DFT results

| Formula | Symmetry | Case | Functional | Remark | Result | expt. |
|---|---|---|---|---|---|---|
| Nb2Co3Cu | R-3m | - | LAK | doubtful: it includes the strain energy of another functional's geometry | formation energy 0.28 eV per atom | - |
| W2TiS5Te | Cm | - | r2SCAN+D3(BJ) | - | formation energy -0.95 eV per atom | - |
| cubic perovskite strontium titanate | - | +4.5% [001]/[110] shear strain | OFR2 | - | electron effective mass 0.56 electron masses | SrTiO3 (Pm-3m): electron mass = 1.5 mₑ (a cyclotron mass, at a low temperature, by quantum oscillations, on electron-doped single crystals) |
| niobium monosulfide (NbS) | Fm-3m | - | DFT-PBEsol | - | calculated band gap 0.00 eV | - |